Simulation summary

| Formula | Symmetry | System | Method | Remark | Result | expt. |
|---|---|---|---|---|---|---|
| C₄H₄N₈O₂ | P2₁/c | pressurized to 4.5 GPa | PET-OMAD-S+D3(BJ) (machine-learned potential) | - | atomic volume 8.2 Å^3/atom | C4H4N8O2 (P21/c) at ambient pressure: volume 10.03 Å³/atom (153 K, diffraction) |
| Al8N2P4SbAs | Amm2 | - | r²SCAN | - | electronic DOS in a window of about ±0.4 eV centered on the Fermi energy 0.040 states/eV per atom | - |
| Cd₂SnS₂Te | P3m1 | - | GGA-PBEsol | - | electronic DOS in a window of about ±0.2 eV centered on the Fermi energy 0.128 states/eV per atom | - |
| Rb₂AuCuSe₂ | C2/m | - | GGA-PBEsol | - | modulus of rigidity (Hill average) 6.87 GPa; modulus of elasticity (Hill average) 18.16 GPa; ν_VRH 0.321; polycrystalline longitudinal elastic wave velocity vl 2.310 km/s; S-wave velocity of the polycrystalline material 1.185 km/s | - |
| Be3ZnS3Te | Pm | - | GGA-PBEsol | - | lowest photon energy hν with α ≥ 10 μm⁻¹ 3.532 eV; R at 589 nm 22.86 %; refractive index at 589 nm 2.831; extinction coefficient κ (λ = 589 nm) 0.047; refractive index at 193 nm 2.601; extinction coefficient κ (λ = 193 nm) 2.621 | - |
| TaOBr2I | C2/m | - | r²SCAN+D3(BJ) | - | theoretical direct band gap 1.849 eV | - |
| Nb₂SC MAX phase | P6₃/mmc | - | rVV10 | - | theoretical E_gap 0.00 eV | band gap 0 eV (a metal, no gap) |
| Sr₄In₃AuN₄ | I4mm | (001) in-plane biaxial strain of -0.75% | r²SCAN | - | atomic volume 19.9 Å^3/atom | - |
| MgGeO₃ | P4mm | - | r²SCAN+D3(BJ) | - | atomic volume 11.1 Å^3/atom | MgGeO3 (C2/c): volume 10.88 Å³/atom (293 K, diffraction) |
| BaAu₂AlGa | Pmm2 | applied [010]–[001] shear of +3.6% | SOGGA11 | - | electronic DOS in a window of about ±0.2 eV centered on the Fermi energy 0.579 states/eV per atom | - |
| Lu3NbO7 | Pnma | - | DFT-LDA | doubtful: it includes the strain energy of another functional's geometry | formation enthalpy -3.61 eV per atom | - |
| C20H18 | C2 | +3.6% biaxial strain in the (001) plane | HSE06+D3 | - | theoretical direct band gap 4.163 eV; strain energy 0.222 meV atom⁻¹; mean biaxial stress (tension positive) 0.289 GPa | - |
| Ga₂SiSe | I4̄2d | - | PBEsol+D3 | - | direction-averaged hole mass mh (harmonic mean) 0.174 m_e; modulus of rigidity (Hill average) 33.63 GPa; modulus of elasticity (Hill average) 86.36 GPa; elastic constant C11 95.12 GPa; elastic constant C12 54.37 GPa | - |
| CoRhAs₂ | Pmn2₁ | - | HSE | - | formation enthalpy -0.36 eV per atom | - |
| MgHg₅S₆ | R32 | - | PBE0 | - | theoretical direct band gap 1.687 eV | - |
| CoSnO₃ | R3̄ | [0001] axis strained by -3%, remaining dimensions unchanged | HSE | - | nearest-neighbor distance averaged over all atoms 2.023 Å; min. Co–1NN distance 2.040 Å; longest Co bond length in the first coordination shell 2.209 Å | - |
| RbHg₂GaTe₄ | I222 | - | GGA-PBEsol | - | S-wave velocity of the polycrystalline material 1.143 km/s; Debye characteristic temperature from elastic data 115.5 K | - |
| FeCoAl₄O₈ | F4̄3m | lattice fixed to that of CdCoAl₄O₈ | revTPSS | - | magnetic moment per atom 0.50 Bohr magnetons per atom | - |
| C₇H₅NO₅ | P1̄ | (100) in-plane biaxial strain of +1.6% | r²SCAN+D3(BJ) | - | atomic volume 9.7 Å^3/atom | unstrained C7H5NO5 (P-1): volume 10.21 Å³/atom (298 K, diffraction) |
| MnZr₃O | Cmcm | - | GGA-PBEsol | - | electronic DOS in a window of about ±0.2 eV centered on the Fermi energy 0.705 states/eV per atom; modulus of rigidity (Hill average) 86.52 GPa; modulus of elasticity (Hill average) 221.5 GPa; ν_VRH 0.280; polycrystalline longitudinal elastic wave velocity vl 6.232 km/s; S-wave velocity of the polycrystalline material 3.444 km/s | - |
| Ir2CoZn | C2/m | spins 120° spiral | GGA-PBEsol | - | magnetic moment per atom 0.00 Bohr magnetons per atom | - |
| Rb₂LiCrI₆ | P3̄m1 | - | SevenNet-l3i5 (machine-learned potential) | - | atomic volume 39.9 Å^3/atom | - |
| C₆H₅N₃OTe | P2₁ | pressurized to 6 GPa | N12 | doubtful | direction-averaged hole mass mh (harmonic mean) 2.089 m_e | - |
| Hg5BeS3Se3 | P3m1 | - | MS1 | - | theoretical E_gap 0.00 eV | - |
| CS₂ | P4₂/mnm | pressurized to 2 GPa | vdW-DF3-opt1 | - | theoretical direct band gap 2.285 eV | - |
| Mg2SiS4 | P-3m1 | - | GGA-PBEsol | - | atomic volume 19.7 Å^3/atom | - |
| ZrTa2Fe3 | P4/mmm | spins ferromagnetic | r²SCAN | - | electronic DOS in a window of about ±0.4 eV centered on the Fermi energy 0.713 states/eV per atom; spin polarization near the Fermi level 27.21 %; highest spin moment of any atom 1.467 Bohr magnetons | - |
| K₂TiN₂ | P3̄m1 | - | PET-OMat-S (machine-learned potential) | - | atomic volume 19.0 Å^3/atom | - |
| BeTe | F4̄3m | [110] axis strained by +2.4%, remaining dimensions unchanged | GGA-PBEsol | - | direction-averaged hole mass mh (harmonic mean) 0.282 m_e; strain energy 4.254 meV atom⁻¹; applied uniaxial stress (σ > 0 for tension) 2.727 GPa | - |
| Au₃Cu₂ | R3̄m | - | SevenNet-l3i5 (machine-learned potential) | - | K0 133 GPa | - |
| Cu₂Se₃ | R3̄m | - | HSE06+D3(BJ) | - | atomic volume 16.6 Å^3/atom | - |
| InAl₃AsPSb₂ | I2₁2₁2₁ | lattice fixed to that of InGa₃AsPSb₂ | r²SCAN | - | theoretical direct band gap 1.452 eV | - |